Simulation summary

Q: What does PET-MAD-S 1.6 (machine-learned potential) give for AlAs<sub>3</sub>GaIn in Imm2, No. 44?
A: The softest optical mode frequency at q = 0 (negative if unstable) is 62.59 cm⁻¹.

Task: estimate the GGA-PBEsol result for the (010) facet of orthorhombic GeNi in Pnma, No. 62 (5.2 Å thick film).
Answer: surface energy 1.67 J/m^2

Q: What does HSE give for Sn<sub>Ga</sub> in ordered In<sub>0.5</sub>Ga<sub>0.5</sub>Te in I4/mcm, No. 140 (1 out of 8)?
A: The maximum local spin moment is 0.129 μ_B.

Q: What does HSE give for P<sub>i</sub><sup>0</sup> in NaPSn in P6<sub>3</sub>mc, No. 186 (24-atom host supercell)?
A: The calculated width of the largest electronic gap close to E<sub>F</sub> is 0.602 eV and the calculated energy of the lowest unoccupied state relative to the highest occupied state is 0.000 eV.
In the lab, undoped NaPSn (P63mc) shows an optical gap of 0.95 eV (from a Tauc plot for an indirect gap, at an unstated temperature, by diffuse reflectance).

Task: estimate the PBE+D3(BJ) result for the (010) facet of ordered InP<sub>0.6</sub>As<sub>0.4</sub> in Cm, No. 8 (8.6 Å thick film) (remark: doubtful: it includes the strain energy of another functional's geometry).
Answer: surface energy 0.74 J/m^2

Task: estimate the HSE06@PBE result for the (110) facet of AsGa (6.0 Å thick film).
Answer: calculated lowest direct band-gap energy E<sub>dir</sub> 1.545 eV
Measurements on bulk AsGa (F-43m) find a band gap of 1.4 eV (300 K).

Task: estimate the GGA-PBEsol result for the (111) facet of Cl<sub>6</sub>K<sub>2</sub>Mo in Fm-3m, No. 225 (16.8 Å thick film).
Answer: maximum local spin moment 1.270 μ_B

Task: estimate the r²SCAN result for Te<sub>As</sub> (site 4 of 4) in ordered In<sub>0.75</sub>Ga<sub>0.25</sub>As in R3m, No. 160 (1 out of 16).
Answer: lattice parameter along the a axis 4.275 Å, cell parameter along the c axis 42.06 Å, mean distance between the dopant and its 4 nearest neighbours 2.820 Å and per-atom volume change ΔV/V<sub>0</sub> 2.454 %